According to BEEF-vdW, PbZnSSe in P6_3mc, hexagonal (remark: without LO-TO splitting) has an ω_max(Γ) of 283 cm⁻¹.
According to DFT (PBEsol), NaCdI3 in R-3, rhombohedral (remark: without LO-TO splitting) has an ω_max(Γ) of 140 cm⁻¹.
According to SevenNet-0 (machine-learned potential), Hf9Cd3CN2 in P-3m1, trigonal (remark: without LO-TO splitting) has an ω_max(Γ) of 569 cm⁻¹.
At the BEEF-vdW level, C18H10Cl2N2O4 in P21/c (remark: without LO-TO splitting) shows an ω_max(Γ) of 3192 cm⁻¹.
According to SevenNet-l3i5 (machine-learned potential), ordered CuCNTe0.5Se0.5 in P3m1, trigonal (remark: without LO-TO splitting) has an ω_max(Γ) of 2193 cm⁻¹.
At the PET-OMAD-S (machine-learned potential) level, ordered Cd0.25Zn0.75S0.75Se0.25 in Pmm2, orthorhombic (remark: without LO-TO splitting) shows an ω_max(Γ) of 313 cm⁻¹.
According to rVV10, C4H12I6O4Ta2 in P-1, triclinic (remark: without LO-TO splitting) has an ω_max(Γ) of 3067 cm⁻¹.
According to DFT-LDA, Fe9Co2Ni in P4/mmm, tetragonal (remark: without LO-TO splitting) has an ω_max(Γ) of 333 cm⁻¹.
According to GFN1-xTB (tight binding), In8P7As in Fmm2 (remark: without LO-TO splitting) has an ω_max(Γ) of 345 cm⁻¹.
According to DFT (PBEsol), Mg4Pt2PdCu in R-3m, rhombohedral (remark: without LO-TO splitting) has an ω_max(Γ) of 308 cm⁻¹.
At the PET-OMat-S (machine-learned potential) level, Be2SbN3 in Cmc2_1, orthorhombic (remark: without LO-TO splitting) shows an ω_max(Γ) of 748 cm⁻¹.
According to DFT (PBEsol), MnCoPd2Ni2 in P2/m, monoclinic (remark: without LO-TO splitting) has an ω_max(Γ) of 281 cm⁻¹.
At the optB88-vdW level, B2 RuGa (-1.5% biaxial strain in the (001) plane) (remark: without LO-TO splitting) shows an ω_max(Γ) of 219 cm⁻¹.
At the MACE-MPA-0 (machine-learned potential) level, Pt3RuNi4 in Pmm2, orthorhombic (remark: without LO-TO splitting) shows an ω_max(Γ) of 225 cm⁻¹.
At the EAM (force field) level, ZrCoNi6 in P4/mmm (remark: without LO-TO splitting) shows an ω_max(Γ) of 329 cm⁻¹.
At the DFT (PBEsol) level, Na2FeC5N6H4O3 in Pnnm, orthorhombic (remark: without LO-TO splitting) shows an ω_max(Γ) of 3677 cm⁻¹. In experiments on it, the highest zone-centre phonon is 3630 cm⁻¹ (FTIR).
At the SevenNet-0+D3(BJ) (machine-learned potential) level, CdZn3O4 in R-3m (remark: without LO-TO splitting) shows an ω_max(Γ) of 486 cm⁻¹.
At the PET-OMat-S+D3(BJ) (machine-learned potential) level, HfSn2PtSe8 in P2/m, monoclinic (remark: without LO-TO splitting) shows an ω_max(Γ) of 229 cm⁻¹.
According to SevenNet-0 (machine-learned potential), BaNaSeF in P4/nmm, tetragonal (remark: without LO-TO splitting) has an ω_max(Γ) of 275 cm⁻¹.
According to MACE-MPA-0 (machine-learned potential), Y5Sc3Sb8 in R-3m, rhombohedral (remark: without LO-TO splitting) has an ω_max(Γ) of 208 cm⁻¹.
At the PET-OMat-S (machine-learned potential) level, Fe3Pd2Pt4Ni3 in P2/m, monoclinic (remark: without LO-TO splitting) shows an ω_max(Γ) of 231 cm⁻¹.
According to PET-OMat-S (machine-learned potential), Fe5WSi4 in P4/mmm (remark: without LO-TO splitting) has an ω_max(Γ) of 487 cm⁻¹.
According to SG4, MgTaBi in P4/nmm (remark: without LO-TO splitting) has an ω_max(Γ) of 240 cm⁻¹.
At the DFT (PBEsol) level, ScAl4N5 in Imm2 (remark: without LO-TO splitting) shows an ω_max(Γ) of 771 cm⁻¹.